With GGA-PBEsol, we obtain for ordered MoSe1.5Te0.5 (P-6m2) (remark: doubtful) a hole mass (harmonic mean over directions) of 1.136 m_e.
Calculations on BaAs2N (C2/m) with GGA-PBEsol yield a volume of 22.4 Å³/atom.
Calculations on MgZn2Ga2O6 (R3m) with r²SCAN+D3(BJ) yield an electron effective mass of 0.26 m_e.
With GLLB-SC, we obtain for ZnCdSe2 (Cm) (at 1 GPa) a calculated band gap of 1.72 eV. Measurements on ZnCdSe2 (alloy, F-43m) at ambient pressure find a band gap of 2.1 eV (experimental value quoted from Adachi's 2009 compilation).
Calculations on SnBi2S2Te2 (R3m) with HSE yield a calculated band gap of 0.17 eV.
With HSE, we obtain for YZrLi2 (Fm-3m) an elastic constant C44 of 33.93 GPa, a Poisson's ratio (Hill average) of 0.246, a longitudinal speed of sound in a polycrystal of 4.669 km/s, a transverse speed of sound in a polycrystal of 2.709 km/s and an elastic Debye temperature of 318.6 K.
Calculations on PdGaO2 (R-3m) with HSE12 yield a density of states within about 0.2 eV of the Fermi level of 0.071 states/eV per atom.
Calculations on In4As3Bi (Amm2) with GGA-PBEsol yield a volume of 30.5 Å³/atom.
Calculations on LiHS (Ama2) (same cell size and shape as LiHSe) with PBE0 yield a calculated band gap of 5.31 eV.
Calculations on AuPS2 (Pm) (+2% biaxial strain parallel to (100)) with rVV10 (remark: without LO-TO splitting) yield a highest zone-center phonon of 543 cm-1.
With r²SCAN, we obtain for Sc3Li2Zn (P4/mmm) (remark: without LO-TO splitting) a highest zone-center phonon of 371 cm-1.
With GGA-PBEsol, we obtain for NaHSe (C2) a formation energy of -0.57 eV/atom. When NaHSe (II, R-3m) is measured, the formation enthalpy is -116.3 kJ/mol.
With r²SCAN, we obtain for Hf2ZrSnS8 (C2/m) (remark: doubtful: the gap is so narrow that the bands may be inverted) an electron effective mass of 0.24 m_e.
Calculations on LaLuAg2Cu2Zn6 (Imm2) (+0.8% biaxial strain parallel to (010)) with SevenNet-l3i5 (machine-learned potential) yield a volume of 18.0 Å³/atom.
With r²SCAN+SOC, we obtain for InGaNBi (Pmn21) a density of states within about 0.2 eV of the Fermi level of 0.131 states/eV per atom.
Calculations on Ge7C (Pm) with HSE12s yield a bulk modulus of 87 GPa.
With r²SCAN, we obtain for AgAl6 (C2/m) (same cell size and shape as CuAl6) a density of states within about 0.2 eV of the Fermi level of 0.363 states/eV per atom.
With rVV10, we obtain for SrGe2Cl6 (C2/m) a formation energy of -1.56 eV/atom.
Calculations on In3PSb2 (I-4m2) with LDA (remark: doubtful: it includes the strain energy of another functional's geometry) yield a formation energy of -0.09 eV/atom.
With LDA, we obtain for Cd2ZnSe2Te (I-4m2) a lowest optical phonon at the zone centre (negative if imaginary) of 36.11 cm⁻¹.
With r²SCAN+D3(BJ), we obtain for ordered In0.5Ga0.5S (R3m) (-1% [0001] uniaxial strain) a mean transverse strain of 0.102 %.
With r²SCAN, we obtain for MgGa2O4 (Cmcm) (on the lattice of MgAl2O4) a static dielectric constant of 16.5. Measurements on unstrained MgGa2O4 (spinel, Fd-3m) find a static permittivity of 9.3 (maximum value among ceramics).
With SevenNet-0 (machine-learned potential), we obtain for KInC2O6 (R-3) an elastic constant C44 of 13.45 GPa, a Poisson's ratio (Hill average) of 0.297, a longitudinal speed of sound in a polycrystal of 4.505 km/s, a transverse speed of sound in a polycrystal of 2.420 km/s and an elastic Debye temperature of 334.9 K.
With rev-vdW-DF2, we obtain for La2Rh4CuNiB2 (I4/mmm) a calculated band gap of 0.00 eV.